Within GGA-PBEsol, α-quartz GeO2 is found to have a lattice parameter a of 4.988 angstrom, a unit cell dimension c of 5.692 angstrom, a mass density of 4.250 g/cm3 and a mean distance to the closest neighbouring atom of 1.752 angstrom. Experiment gives it a = 4.989, c = 5.653 Å (single crystal, 295 K, single-crystal X-ray diffraction) and a density of 4.25 g/cm³ (hexagonal, 298 K).
Pt4GeSi3 [Pm] (+0.5% uniaxial strain along [010]) was studied in MACE-MPA-0 (machine-learned potential), where its volume equals 15.6 Å³ per atom.
Within GGA-PBEsol, hexagonal TaGaC2 [P63mc, #186] is found to have a minimum optical phonon frequency ω_min at the Γ point (imaginary modes negative) of 67.89 cm-1.
monoclinic Fe2PbO4 [Cc, #9] (under +2.25% shear between [010] and [001]) was studied in DFT-LDA, where its calculated band gap equals 1.56 eV.
monoclinic ordered Ge0.5Si0.5O2 [C2, #5] was studied in rSCAN (remark: doubtful), where its hole effective mass (harmonic mean over directions) equals 4.375 m0.
A sheet of GeSe was studied in PW91 (remark: without LO-TO splitting), where its highest Γ-point phonon frequency equals 223 cm-1.
monoclinic Al2CuTi3 [P2/m, #10] was studied in PET-OMat-S (machine-learned potential), where its bulk modulus B0 equals 110 GPa.
Within GGA-PBE, cubic ZrBaO3 [Pm-3m, #221] (-1.5% (001) biaxial strain) is found to have a strain energy per atom of 7.627 meV per atom and an avg. in-plane stress (+ = tension) of -5.304 GPa.
Within r2SCAN+rVV10, orthorhombic Ti2Ba3O7 [Fmm2, #42] is found to have an average electron effective mass of 0.89 m0.
monoclinic Al6GaScN8 [C2/m, #12] (+1.5% (100) biaxial strain) was studied in GGA-PBEsol, where its volume equals 9.0 Å³ per atom.
Within GGA-PBEsol, tetragonal SnLiS3 [P4mm, #99] is found to have a volume of 23.7 Å³ per atom.
rhombohedral NiCoRu2Si8 [R3m, #160] was studied in r2SCAN meta-GGA, where its volume equals 13.7 Å³ per atom.
Within GFN1-xTB (tight binding), GaN is found to have a minimum optical phonon frequency ω_min at the Γ point (imaginary modes negative) of 97.07 cm-1.
hexagonal InTe [P-6m2, #187] was studied in HSE06@PBE, where its calculated band gap equals 0.72 eV. Experiment gives InTe (tetragonal TlSe-type, I4/mcm) a band gap of 0.4 eV (77 K, scanning tunnelling spectroscopy).
Within GGA-PBEsol, wurtzite CdTe [P63mc] (-0.5% uniaxial strain along [1-100]) is found to have a hole effective mass (harmonic mean over directions) of 0.167 m0, a strain energy per atom of 0.126 meV per atom and a tension-positive uniaxial stress of -0.196 GPa. As measured, unstrained CdTe (zincblende, F-43m) has a hole mass of 0.75 m_e.
Within GGA-PBEsol, monoclinic Zn3Cd3STe5 [Cm, #8] is found to have a heat of formation of -0.41 eV/atom.
Within GW (G₀W₀@PBE), tetragonal ordered Zr0.5Ti0.5O2 [I-4m2, #119] (-3% (001) biaxial strain) is found to have a calculated Eg (direct) of 4.498 eV. Measurements on unstrained Zr0.5Ti0.5O2 (alloy, Pbcn) find a band gap of 3.65 eV (diffuse reflectance at room temperature).
Within GGA-PBE, monoclinic ordered Mg0.5Zn0.5O [Pm, #6] (+1% equibiaxial strain in (001), other strain components zero) is found to have a mean distance to the closest neighbouring atom of 2.144 angstrom, a shortest O–neighbor distance in the first coordination shell of 2.125 angstrom and a largest O–ligand distance in the first coordination shell of 2.196 angstrom.
VSn3S6Se2 [P2/m] (-0.8% biaxial strain in the (001) plane) was studied in PBE+D3(BJ), where its largest V–ligand distance in the first coordination shell equals 2.496 angstrom and its lattice strain Δd/d0 of the (001) planes equals 0.946 %.
Within GGA-PBEsol, In2Ga3P2As3 [Imm2] (at 1 GPa) is found to have a volume of 23.4 Å³ per atom.
Within GGA-PBEsol, rock-salt VO [Fm-3m, #225] (-3% (110) biaxial strain) (remark: doubtful) is found to have a strain energy per atom of 9.733 meV per atom.
hexagonal Co2Nb [P63/mmc, #194] was studied in GGA-PBEsol, where its density of states N(E) averaged over approximately EF ± 0.4 eV equals 1.465 states/eV per atom, its spin polarization near EF equals -6.27 % and its maximum site-projected spin moment equals 0.595 μ_B.
Within BLYP, tetragonal AlCo2Nb [P4/mmm, #123] is found to have a calculated band gap of 0.00 eV.
Within HSE06@PBE, a sheet of ordered MoS0.5Se1.5 (isotropic in-plane strain of +0.8%) is found to have a calculated Eg (direct) of 1.840 eV.
ZrPCl [P3m1] (-2.4% biaxial strain in the (0001) plane) was studied in r2SCAN+rVV10, where its calculated Eg (direct) equals 2.109 eV.
LiF (+1.6% strain along the [001] axis, no transverse cell relaxation) was studied in DFT-LDA (remark: doubtful), where its hole effective mass (harmonic mean over directions) equals 2.361 m0.
Within HSE03, tetragonal NbLaO4 [P-4m2, #115] is found to have a calculated Eg (direct) of 3.218 eV. In the lab, NbLaO4 (C2/c) shows an optical gap of 4.35 eV (from a fit that allows for excitons, at an unstated temperature, by diffuse reflectance, on a powder).
monoclinic ordered ScCl1.5Br1.5 [Pm, #6] was studied in GGA-PBE (remark: doubtful), where its average electron effective mass equals 1.34 m0.
Within GGA-PBEsol, tetragonal NiRuGe2 [P4/mmm, #123] (under +5.4% shear between [110] and [001]) is found to have a calculated band gap of 0.00 eV.
A sheet of Bi2Se3 was studied in LAK, where its IP equals 6.33 eV.
tetragonal Pt5CoFe4 [P4/mmm, #123] (-0.75% uniaxial strain parallel to [100]) was studied in PET-OMat-S (machine-learned potential), where its volume equals 13.0 Å³ per atom.
Within DFT-LDA, wurtzite ZnO [P63mc] is found to have a volume of 11.5 Å³ per atom. Experimentally, it has a volume of 11.90 Å³/atom (293 K, diffraction).